In experiments on unstrained SiC (3-layer polytype, F-43m), the highest zone-centre phonon is 795 cm⁻¹ (Raman). We ran DFT (r2SCAN) on 4H-carborundum (shear strain of +1.5% between the [0001] and [1-100] directions) (remark: without LO-TO splitting) and found that its highest zone-center phonon frequency is 929 cm-1. When Zr4FePd (space group P4/mmm, No. 123) is calculated with SevenNet-l3i5 (machine-learned potential), the shear modulus (Hill average) is 23.23 GPa, the Young's modulus (Hill average) is 65.66 GPa, the elastic constant C11 is 176.7 GPa, the elastic constant C12 is 117.9 GPa, the elastic constant C13 is 106.0 GPa and the elastic constant C33 is 138.6 GPa. We ran PET-MAD-S 1.6 (machine-learned potential) on HfAl5 (space group Cmmm, No. 65) and found that its formation energy is -0.24 eV/atom. When half-Heusler ScPdBi (space group F-43m) is calculated with DFT (r2SCAN), the lowest optical phonon at the zone centre (negative if imaginary) is 148.0 cm⁻¹, the mean lattice thermal conductivity at 300 K is 9.005 W/(m K) and the mean lattice thermal conductivity at 300 K with a single isotope of each element is 9.083 W/(m K). We ran HLE17 on MgZn2As2 (space group P-3m1, No. 164) and found that its mean electron effective mass is 0.19 m_e. We ran DFT-PBEsol on RuCu2 (space group Immm, No. 71) and found that its volume is 12.2 Å³/atom. When TiPt2In (space group Fm-3m, No. 225) (in the TiNi2In lattice) is calculated with DFT (LDA), the density of states within about 0.2 eV of the Fermi level is 0.731 states/eV per atom and the mean Fermi velocity is 3.852 10⁵ m/s. When Ca2In4S5O3 (space group Cm) is calculated with SevenNet-0+D3(BJ) (machine-learned potential), the shear modulus (Hill average) is 26.06 GPa, the Young's modulus (Hill average) is 69.97 GPa, the highest zone-centre vibration of the computed cell is 461.6 cm⁻¹, the Poisson's ratio (Hill average) is 0.342, the longitudinal speed of sound in a polycrystal is 4.861 km/s and the transverse speed of sound in a polycrystal is 2.381 km/s. When Al6P5As (space group C222, No. 21) (ε_[010] = +1.6%, uniaxial) is calculated with DFT (r2SCAN), the longest distance from Al to its first shell of neighbours is 2.438 Å and the mean transverse strain is -0.511 %. We ran DFT-PBEsol on AcLaTl2SeS3 (space group Pm, No. 6) and found that its bulk modulus is 41 GPa. We ran hybrid DFT (HSE06) on Fe2Pd (space group Fd-3m, No. 227) (remark: doubtful) and found that its formation energy is -0.14 eV/atom. Experimentally, NO2 (Im-3) has a highest zone-centre phonon of 1724 cm⁻¹ (Raman). We ran HSE06+D3 on NO2 (space group P-1) (remark: without LO-TO splitting) and found that its highest zone-center phonon frequency is 1899 cm-1.